Simulation summary

Ba2MnNbO6 (space group I4/mmm) was studied in r²SCAN+U, where its largest site-resolved magnetic moment equals 3.34 Bohr magnetons, its saturation magnetization equals 0.00 T and its magnetic energy difference ΔE = E_other − E_FM (lowest-energy other order) equals -9 meV per magnetic atom.

Mg9Ni4Al2O16 (space group P4/mmm) was studied in r²SCAN+U, where its largest site-resolved magnetic moment equals 1.65 Bohr magnetons, its saturation magnetization equals 0.00 T and its magnetic energy difference ΔE = E_other − E_FM (lowest-energy other order) equals -133.5 meV per magnetic atom.

UBC (space group Cmcm) was studied in DFT (r2SCAN), where its largest site-resolved magnetic moment equals 0.96 Bohr magnetons, its saturation magnetization equals 0.00 T, its magnitude of the spin polarisation of the Fermi-level density of states equals 0.0 % and its magnetic energy difference ΔE = E_other − E_FM (lowest-energy other order) equals -23 meV per magnetic atom.

ZrCrP (space group P-62m) was studied in DFT (r2SCAN), where its largest site-resolved magnetic moment equals 2.38 Bohr magnetons, its saturation magnetization equals 0.57 T, its magnitude of the spin polarisation of the Fermi-level density of states equals 36 % and its magnetic energy difference ΔE = E_other − E_FM (lowest-energy other order) equals 51 meV per magnetic atom.

Cr4Pt3Ge (space group I4/mmm) was studied in DFT (PBE), where its largest site-resolved magnetic moment equals 2.74 Bohr magnetons, its saturation magnetization equals 0.00 T, its magnitude of the spin polarisation of the Fermi-level density of states equals 0.0 % and its magnetic energy difference ΔE = E_other − E_FM (lowest-energy other order) equals -404 meV per magnetic atom.

Pr4Ni3O10 (space group I4/mmm) was studied in DFT (r2SCAN) (remark: 4f moments left out), where its largest site-resolved magnetic moment equals 1.26 Bohr magnetons and its magnitude of the spin polarisation of the Fermi-level density of states equals 25 %.

Within DFT (PBE), Cr2O4F (space group C2/c) is found to have a largest site-resolved magnetic moment of 2.12 Bohr magnetons, a saturation magnetization of 0.00 T and a magnetic energy difference ΔE = E_other − E_FM (lowest-energy other order) of -36 meV per magnetic atom.

Within DFT (r2SCAN), Ac2Fe2O3Se2 (space group I4/mmm) is found to have a largest site-resolved magnetic moment of 3.26 Bohr magnetons, a saturation magnetization of 0.00 T and a magnetic energy difference ΔE = E_other − E_FM (lowest-energy other order) of -29 meV per magnetic atom.

Within r²SCAN+U, BaMnI4 (space group I41/amd) is found to have a largest site-resolved magnetic moment of 4.52 Bohr magnetons, a saturation magnetization of 0.00 T and a magnetic energy difference ΔE = E_other − E_FM (lowest-energy other order) of -1 meV per magnetic atom.

Within DFT (r2SCAN), Rb2HgPdF6 (space group P4/mbm) is found to have a largest site-resolved magnetic moment of 1.25 Bohr magnetons, a saturation magnetization of 0.00 T and a magnetic energy difference ΔE = E_other − E_FM (lowest-energy other order) of -270 meV per magnetic atom.

Within r²SCAN+rVV10, Fe2GeO4 (space group Fd-3m) is found to have a largest site-resolved magnetic moment of 3.46 Bohr magnetons, a saturation magnetization of 1.28 T, a magnitude of the spin polarisation of the Fermi-level density of states of 99 % and a magnetic energy difference ΔE = E_other − E_FM (lowest-energy other order) of 21 meV per magnetic atom. In the lab, Fe2GeO4 (Fd-3m) shows an ordered moment of 4.05 μB (for Fe, the largest amplitude of a modulated moment, at 1.8 K, by neutron diffraction, on a powder).

CoNi8In5 (space group Amm2) was studied in DFT (r2SCAN) (remark: the magnetic order is undecided), where its largest site-resolved magnetic moment equals 1.95 Bohr magnetons, its saturation magnetization equals 0.00 T, its magnitude of the spin polarisation of the Fermi-level density of states equals 0.0 % and its magnetic energy difference ΔE = E_other − E_FM (lowest-energy other order) equals -4 meV per magnetic atom.